compound	space group	case	theory	remark	result	expt.
ordered Ga0.875Al0.125Sb	P-4m2, tetragonal	-	DFT (PBEsol)	-	calculated band gap 0.1 eV	-
ScLuAl2O6	I-42m	-	AM05	-	hole mass (harmonic mean over directions) 1.042 m_e	-
Si2N2O	Cmc21	-1% biaxial strain in the (001) plane	HSE06@PBE	-	calculated smallest direct gap 6.668 eV	-
ordered In0.125Ga0.875P	P3m1, trigonal	biaxially strained by +2% in the (0001) plane	DFT-LDA	-	volume 21 Å³ per atom	-
hexagonal CdTe	-	-	DFT (PBE)	-	elastic constant C33 62.37 GPa; elastic constant C44 10.90 GPa; Poisson's ratio (Hill average) 0.336; longitudinal speed of sound in a polycrystal 3.083 km/s; transverse speed of sound in a polycrystal 1.534 km/s; elastic Debye temperature 154.8 K	CdTe (F-43m): Poisson's ratio = 0.4; CdTe (sphalerite, F-43m): Debye temperature = 163 K (0 K); CdTe (zincblende, F-43m): longitudinal speed of sound = 3.4 km/s (300 K), transverse speed of sound = 1.7 km/s (300 K)
2H-ZnS	-	-	CHGNet 0.3.0+D3(BJ) (machine-learned potential)	without LO-TO splitting	highest zone-center phonon 278 cm⁻¹	ZnS (F-43m): highest zone-centre phonon = 277.5 cm⁻¹ (16 K, Raman scattering)
InCu3Sr2O7	Pmmm, orthorhombic	uniaxial strain ∥ [001]: +2%, transverse dimensions constant	PET-MAD-S 1.6 (machine-learned potential)	-	energy relative to the unstrained cell 2.660 meV/atom; uniaxial stress, positive in tension 3.364 GPa	-
SiO2	I-4m2	+1.5% biaxial strain in the (100) plane, other dimensions held	DFT (PBEsol)	doubtful	hole mass (harmonic mean over directions) 2.721 m_e; energy relative to the unstrained cell 4.137 meV/atom	-
Al3NPAs	P3m1, trigonal	ε_biax = -2.4% in the (0001) plane, all other strains zero	CHGNet 0.3.0+D3(BJ) (machine-learned potential)	doubtful: it relaxed to a cell whose proportions differ from the given one's by over 8%	energy relative to the unstrained cell 8.165 meV/atom; mean in-plane stress, positive in tension -3.718 GPa	-
Al2CuIr	Cmme, orthorhombic	biaxially strained by +1.2% in the (010) plane	DFT (PBEsol)	-	longest distance from Ir to its first shell of neighbours 3.198 Å; strain normal to the (010) plane -0.732 %	-
ordered In0.5Ga0.5As	Amm2, orthorhombic	-	DFT (PBE)	-	formation energy -0.3 eV per atom	-
Al2Sc2Y3N7	R3m, rhombohedral	biaxially strained by -1.5% in the (0001) plane	DFT (PBE)	-	volume 12 Å³ per atom	-
Cd2MgZnTe4	Aem2	-	PET-OMat-S (machine-learned potential)	-	transverse speed of sound in a polycrystal 1.701 km/s; elastic Debye temperature 174.9 K	-
L11 NiCu	R-3m	-2.4% uniaxial strain along [1-100], other dimensions held	WC	-	density of states within about 0.2 eV of the Fermi level 0.778 states/eV per atom; mean Fermi velocity 3.774 10⁵ m/s	-
HfNbO4	I-4m2	-	DFT (PBEsol)	-	formation energy -3.1 eV per atom	-
Au2BiSbS4	Cc	+0.5% uniaxial strain along [001]	PBEsol+D3	-	calculated smallest direct gap 1.599 eV	-
Ni2FeBe	P4/mmm, tetragonal	-	DFT (PBEsol)	-	density of states within about 0.2 eV of the Fermi level 0.533 states/eV per atom; spin polarisation near the Fermi level -22.97 %; largest spin moment on one atom 2.607 μB	-
ordered ZnSe0.5Te0.5	Pm, monoclinic	-	DFT (PBE)	-	hole mass (harmonic mean over directions) 0.222 m_e	-
CoPt2Ni	Cmmm	+1% biaxial strain in the (010) plane	DFT (PBEsol)	-	volume 13 Å³ per atom	-
Zn3CdMg2O6	Pmmm, orthorhombic	biaxially strained by +0.8% in the (001) plane	PET-OMat-S (machine-learned potential)	-	volume 11 Å³ per atom	-
NbAs	I4_1md, tetragonal	using the NbP cell parameters	revPBE	-	calculated band gap 0.0 eV	unstrained NbAs (I41md): band gap = 0 eV (metallic, no gap)
NaLuS2	R-3m	-	DFT (PBE)	-	static dielectric constant 14	-
NiOs3Sb3As5	Pm, monoclinic	using the Fe3NiSb3As5 cell parameters	AM05	doubtful: the average over energy may be far from the value at the Fermi level itself, and can even change the other way	density of states within about 0.4 eV of the Fermi level 0.249 states/eV per atom	-
C	-	2D sheet, +4.8% in-plane uniaxial strain perpendicular to the shortest lattice vector	SCC-DFTB+LJ (tight binding)	-	lowest optical phonon at the zone centre (negative if imaginary) 798.3 cm⁻¹	-